Simulation summary

cubic CaVO3 [Pm-3m, cubic] was studied in PBEsol (remark: doubtful), where its spin polarisation in the vicinity of the Fermi level equals 9.77 % and its max. atomic spin moment ms equals 0.170 μB.

Experimentally, unstrained RbCd4As3 (R-3m) has a volume of 26.70 Å³/atom (200 K, diffraction). Within PBE, RbCd4As3 [R-3m, rhombohedral] (-1% (0001) biaxial strain) is found to have a volume per atom of 27.9 Å^3/atom.

Within PET-OMAD-S (machine-learned potential), ordered HfSn0.5Si0.5O4 [I-4m2, tetragonal] is found to have a volume per atom of 11.8 Å^3/atom.

Within PBE, CoNi3Si4 [R3, rhombohedral] is found to have a volume per atom of 11.3 Å^3/atom.

Within PBE, Cd3Pb [R-3m, rhombohedral] is found to have a density of states within about 0.2 eV of the Fermi energy of 0.377 states/eV per atom and a Fermi velocity averaged over the Fermi surface of 9.942 10⁵ m/s.

CsAlS2 [Fd-3m, cubic] was studied in PBEsol, where its CBM effective mass equals 0.33 m_0.

ordered Ni2Ge0.25Si0.75 [Imm2, orthorhombic] (pressurized to 4 GPa) was studied in PBEsol, where its density of states within about 0.4 eV of the Fermi energy equals 0.498 states/eV per atom.

MgCo3Ni3Sn6 [Cmm2, orthorhombic] (-1.6% (001) biaxial strain) was studied in PET-OMat-S (machine-learned potential), where its strain energy per atom equals 5.878 meV per atom and its average in-plane stress (σxx + σyy)/2 (tensile > 0) equals -3.764 GPa.

Within PBEsol, BaMnCu2 [P4/mmm] is found to have a formation energy from the elements of 0.36 eV per atom.

Within MACE-MPA-0 (machine-learned potential), B6N3AsP2 [Cm, monoclinic] ((001)-plane biaxial strain: +3%, cell clamped out of plane) is found to have a strain energy per atom of 24.90 meV per atom and an average in-plane stress (σxx + σyy)/2 (tensile > 0) of 13.89 GPa.

Rb2HfI6 [Fm-3m] was studied in r²SCAN, where its density equals 4.661 g/cc, its average nearest-neighbor distance equals 3.127 Å, its length of lattice vector a equals 11.65 Å and its ⟨dNN⟩ (Hf site, 6-fold coordination) equals 2.843 Å.

Ru2CoNi [P3m1] (on the lattice of Ru2IrNi) was studied in PBE, where its directionally averaged resistivity–mean free path product equals 6.515 10⁻¹⁶ Ω m², its resistivity–mean free path product in the basal plane equals 6.363 10⁻¹⁶ Ω m² and its ρλ figure of merit for c-axis transport equals 6.842 10⁻¹⁶ Ω m².